- TiAl3-type Pt3V, +1.5% strain applied along the [110] axis: SOGGA11 density of states within about 0.2 eV of the Fermi level 0.992 states/eV per atom, mean Fermi velocity 2.830 10⁵ m/s, largest spin moment on one atom 0.000 μB, energy relative to the unstrained cell 3.120 meV/atom, uniaxial stress, positive in tension 4.641 GPa [experiment: unstrained Pt3V (phase not stated): ordered moment = 1 μB (for V, 1.7 K, atomically ordered)]
- CoCu2Ba2O2S2 in #139: PBEsol+SOC density of states within about 0.2 eV of the Fermi level 0.375 states/eV per atom, largest spin moment on one atom 1.816 μB, largest orbital moment on one atom, in size 0.082 μB [experiment: ordered moment = 4.45 μB (for Co, powder neutron diffraction)]
- Ni4Cr in #87: HSE06 hybrid DFT density of states within about 0.2 eV of the Fermi level 0.645 states/eV per atom, shear modulus (Hill average) 91.40 GPa, Young's modulus (Hill average) 243.4 GPa, elastic constant C11 334.4 GPa, elastic constant C12 161.4 GPa, elastic constant C13 216.6 GPa
- BaAuSi in Pmma: DFT-LDA (remark: doubtful) density of states within about 0.2 eV of the Fermi level 0.427 states/eV per atom
- Ni4SiAs3 in #187: r2SCAN meta-GGA density of states within about 0.2 eV of the Fermi level 0.413 states/eV per atom
- Ge3Pb3C2 in #25: r2SCAN meta-GGA density of states within about 0.2 eV of the Fermi level 0.281 states/eV per atom
- InY2Si in #38: r2SCAN meta-GGA density of states within about 0.2 eV of the Fermi level 0.629 states/eV per atom, Drude plasma energy (mean over directions) 3.337 eV, resistivity times mean free path, ρλ (mean over directions) 18.71 10⁻¹⁶ Ω m²
- dimanganese nitride in #194, pressurized to 4 GPa: HISS density of states within about 0.2 eV of the Fermi level 0.301 states/eV per atom
- GaZn2Zr in #139: DFT (PBEsol) density of states within about 0.2 eV of the Fermi level 0.546 states/eV per atom, mean Fermi velocity 5.853 10⁵ m/s, shear modulus (Hill average) 40.07 GPa, Young's modulus (Hill average) 106.4 GPa, elastic constant C11 171.2 GPa, elastic constant C12 90.14 GPa
- ZrScSi2As2 in #99: DFT-LDA density of states within about 0.2 eV of the Fermi level 0.507 states/eV per atom
- Ag3Co2 in #166: DFT-LDA density of states within about 0.2 eV of the Fermi level 1.153 states/eV per atom, spin polarisation near the Fermi level -73.95 %, largest spin moment on one atom 1.732 μB
- SnZrHfC in #186: r2SCAN meta-GGA density of states within about 0.2 eV of the Fermi level 0.372 states/eV per atom
- Zr3S2Se2Te2 in #156: BEEF-vdW density of states within about 0.2 eV of the Fermi level 0.254 states/eV per atom
- Sn3NiCo2 in #12: DFT (PBEsol) density of states within about 0.2 eV of the Fermi level 0.681 states/eV per atom, shear modulus (Hill average) 32.23 GPa, Young's modulus (Hill average) 87.81 GPa, Poisson's ratio (Hill average) 0.362, longitudinal speed of sound in a polycrystal 4.005 km/s, transverse speed of sound in a polycrystal 1.861 km/s
- BaCuZnGa2 in I-4m2: HSE06 hybrid DFT density of states within about 0.2 eV of the Fermi level 0.490 states/eV per atom, shear modulus (Hill average) 27.02 GPa, Young's modulus (Hill average) 68.94 GPa, elastic constant C11 108.0 GPa, elastic constant C12 9.81 GPa, elastic constant C13 39.93 GPa
- Ca2InCuP2 in P-6m2: r2SCAN meta-GGA density of states within about 0.2 eV of the Fermi level 0.394 states/eV per atom
- Li7Ni in #225, same cell size and shape as NiAg7: DFT (PBEsol) density of states within about 0.2 eV of the Fermi level 0.436 states/eV per atom, largest spin moment on one atom 0.000 μB
- molybdenum trisulphide in #74: DFT (PBEsol) density of states within about 0.2 eV of the Fermi level 0.677 states/eV per atom
- ZnPt3CaSr in #160, pressurized to 10 GPa: DFT (PBEsol) density of states within about 0.2 eV of the Fermi level 0.262 states/eV per atom
- Ti4CN3 in #38: DFT (PBEsol) density of states within about 0.2 eV of the Fermi level 0.838 states/eV per atom, spin polarisation near the Fermi level 17.68 %, shear modulus (Hill average) 126.4 GPa, Young's modulus (Hill average) 326.7 GPa, largest spin moment on one atom 0.115 μB, Poisson's ratio (Hill average) 0.292
- ZnPtTi4 in #65: DFT (PBEsol) density of states within about 0.2 eV of the Fermi level 0.860 states/eV per atom, shear modulus (Hill average) 54.85 GPa, Young's modulus (Hill average) 146.7 GPa, Poisson's ratio (Hill average) 0.337, longitudinal speed of sound in a polycrystal 5.268 km/s, transverse speed of sound in a polycrystal 2.612 km/s
- BaN2 in C2/c, on the lattice of RaN2: r2SCAN meta-GGA density of states within about 0.2 eV of the Fermi level 0.511 states/eV per atom
- HgCa2NAs in #123, same cell size and shape as Ca2HgNSb: r2SCAN meta-GGA density of states within about 0.2 eV of the Fermi level 0.270 states/eV per atom
- NbTiK2O6 in #225: HSE06 hybrid DFT density of states within about 0.2 eV of the Fermi level 0.381 states/eV per atom
- Al3CuSc3Ge2 in #189: HSE06 hybrid DFT (remark: doubtful) density of states within about 0.2 eV of the Fermi level 0.389 states/eV per atom
- Zr3CN2 in #8, same cell size and shape as Nb3CN2: DFT (PBEsol) density of states within about 0.2 eV of the Fermi level 0.483 states/eV per atom, Drude plasma energy (mean over directions) 4.006 eV, resistivity times mean free path, ρλ (mean over directions) 12.21 10⁻¹⁶ Ω m²
- Ir2Li in #227: PBEsol+SOC density of states within about 0.2 eV of the Fermi level 1.003 states/eV per atom
- Sn3Si7 in #119, -1.5% strain applied along the [110] axis: DFT (PBEsol) (remark: doubtful: the average over energy may be far from the value at the Fermi level itself, and can even change the other way) density of states within about 0.2 eV of the Fermi level 0.159 states/eV per atom
- Sn2SiC in P3m1, +1% uniaxial strain along [0001]: mBEEF density of states within about 0.2 eV of the Fermi level 0.113 states/eV per atom, energy relative to the unstrained cell 0.536 meV/atom, uniaxial stress, positive in tension 1.862 GPa
- Zn4CuLiLa2 in #38: vdW-DF2 density of states within about 0.2 eV of the Fermi level 0.834 states/eV per atom
- ZnPt6Mo in #123: AM05 density of states within about 0.2 eV of the Fermi level 0.664 states/eV per atom
- TiGe in #123: WC density of states within about 0.2 eV of the Fermi level 0.814 states/eV per atom